| formula | space group | case | experimental value | method | result |
|---|---|---|---|---|---|
| FeRhPdZn | F4̄3m, no. 216 | neutral rhodium monovacancy, 32-atom host supercell, chemical potentials taken from the elemental phases | - | PET-OMat-S (machine-learned potential) | formation energy E_f 1.4 eV |
| SrMgZn | P4/nmm | (101) surface, 7.9 Å film | - | N12 | work function φ 3.1 eV |
| Fr2WOCl5 | I4mm | (100) surface, 3.6 Å film | - | PBEsol | surface formation energy 0.1 J/m² |
| Al6P2As3Sb | Pmm2 | neutral P vacancy (site 2 of 2), 24-atom cell | - | HSE06 | calculated largest gap near E_F 0.374 eV; calculated energy of the lowest unoccupied state relative to the highest occupied state 0.000 eV |
| TiTaCo3Cu | R3m | - | - | optPBE-vdW | DOS within ~0.4 eV of E_F 1.358 states/eV per atom |
| Sr3V2O8 | R-3m | - | volume 14.10 Å³/atom (diffraction) | HSE06 | average volume per atom 14 A^3/atom |
| MgAg₂GeSe₄ | I4̄, no. 82 | - | - | PET-OMat-S (machine-learned potential) | elastic modulus C44 19.61 GPa; polycrystalline Poisson's ratio ν (Hill average) 0.354; longitudinal wave velocity of the polycrystalline aggregate 3.638 km s⁻¹; transverse wave speed c_T in a polycrystalline solid 1.728 km s⁻¹; θ_D^el 193.7 K |
| HfRuGe | Cc, no. 9 | - | - | HISS | DOS within ~0.4 eV of E_F 0.226 states/eV per atom |
| Ni₁₂Sn₃Sb | P4/mmm, no. 123 | - | - | r²SCAN | formation energy -0.1 eV/atom |
| LiCdBO3 | P-1 | (110) surface, 8.8 Å film | - | PBEsol | ionization potential (IP) 5.3 eV |
| BaZnO₂ | Pna2₁, no. 33 | (1 0 0) surface, thickness t = 12.6 Å | - | HSE12 | calculated E_g (direct) 3.140 eV |
| Sb₄Te₃ | C2/m, no. 12 | molybdenum on the antimony site (site 4 of 4), on 1 of 24 sublattice sites | - | rVV10 | cell parameter a 7.605 angstrom; unit-cell edge length b 4.386 angstrom; lattice parameter c 28.21 angstrom; average of the 6 shortest interatomic distances from the doping site 2.879 angstrom; relative variation of the volume per atom -1.141 % |